Compound & Space group & System & Method & Result & experiment \\
\hline
PdH & Fm-3m & - & optB88-vdW & G (polycrystalline average) 31.3 GPa; effective isotropic Young modulus Y 88.7 GPa; isotropic transverse contraction ratio 0.415; elastic stiffness constant C$_{11}$ 191 GPa; elastic stiffness constant C$_{12}$ 166 GPa; elastic stiffness constant C$_{13}$ 166 GPa & - \\
Li2B4O7 & I41cd & on the r2SCAN structure & RPA & cohesive energy per atom 5.90 eV atom⁻¹ & - \\
YAB (yttrium aluminum borate) & - & - & PBE0, Reuss's bound, as under hydrostatic pressure & compression modulus 195 GPa & - \\
iridium (Ir) & - & - & SCAN & G (polycrystalline average) 262 GPa; effective isotropic Young modulus Y 649 GPa; isotropic transverse contraction ratio 0.238; elastic stiffness constant C$_{11}$ 702 GPa; elastic stiffness constant C$_{12}$ 268 GPa; elastic stiffness constant C$_{13}$ 268 GPa & shear modulus 210 GPa (fcc, 298 K, annealed), Young's modulus 524 GPa (fcc), Poisson's ratio 0.26 (fcc, 298 K, annealed), C11 580 GPa (single crystal, 300 K), C12 242 GPa (fcc, 298 K) \\